DFT results

[DFT (r2SCAN)] cubic Ba₂RuH₆ (space group #225): calculated density = 4.89 g/cm^3, atomisation energy per atom = 3.38 eV/atom
[r2SCANh] hexagonal NaCaP (space group #189): theoretical bandgap energy = 2.24 eV
[DFT (r2SCAN)] tetragonal TaFe₄As₂ (space group #136): net magnetization = 1.33 μ_B/atom
[DFT (r2SCAN)] tetragonal MnRhAs (space group #129): volume = 15.4 A^3/atom; vs lab value: MnRhAs (P-62m): volume = 15.02 Å³/atom (diffraction)
[r2SCAN+rVV10] orthorhombic KGeBr₃ (space group #74): calculated density = 3.73 g/cm^3, atomisation energy per atom = 3.02 eV/atom
[r2SCAN+rVV10] tetragonal Cd₄MnSe₅ (space group #82): volume = 27.6 A^3/atom
[hybrid DFT (HSE06)] monoclinic KTlAg₂Se₂ (space group #11): theoretical bandgap energy = 1.26 eV
[r2SCAN+rVV10] tetragonal AuIn₃Sb₂Te₂ (space group #115): volume = 33.8 A^3/atom